DFT results

r2SCANh+SOC run on Ca4P2ClI [R-3m] finished: theoretical direct band gap = 2.766 eV
B3PW91 run on Ga4PAsSb2 [Pmm2], -1.5% axial strain in the [010] direction finished: theoretical direct band gap = 0.988 eV
rSCAN run on LiIn2AlCl6 [Fm-3m] finished: theoretical direct band gap = 3.651 eV
vdW-DF3-opt2 run on KSr2O6I [R-3], (11-20)-plane biaxial strain: +1.5% (remark: doubtful: the cells may differ in a second way, such as a distortion that only some of them made, so their differences needn't come from the stated change) finished: theoretical direct band gap = 3.040 eV
r²SCAN run on Y3Ag4InSe8 [C2/m], lattice parameters set to Y3Ag4InS8 values finished: theoretical direct band gap = 0.808 eV
revPBE0 run on two-layer pseudowollastonite (calcium metasilicate), +2% equibiaxial strain in (001), other strain components zero finished: theoretical direct band gap = 7.379 eV
evGW0@r2SCAN run on AgAlSTe [I212121] finished: theoretical direct band gap = 2.313 eV
GW (G0W0@HSE06) run on GaAl2As2P [Cm] finished: theoretical direct band gap = 2.470 eV
DD-r2SCANH run on Fr2KH3 [I4/mmm] finished: theoretical direct band gap = 4.478 eV
HSE06 run on MgZnO2 [P3m1], -2% biaxial strain in the (0001) plane finished: theoretical direct band gap = 3.337 eV [lab value: MgZnO2 (alloy, P63mc): band gap = 4.5 eV (film)]
PBEsol run on Ba2InO3F [P4/nmm] finished: theoretical direct band gap = 2.926 eV
PBEsol run on strontium aluminum niobate [I4/m] finished: theoretical direct band gap = 3.089 eV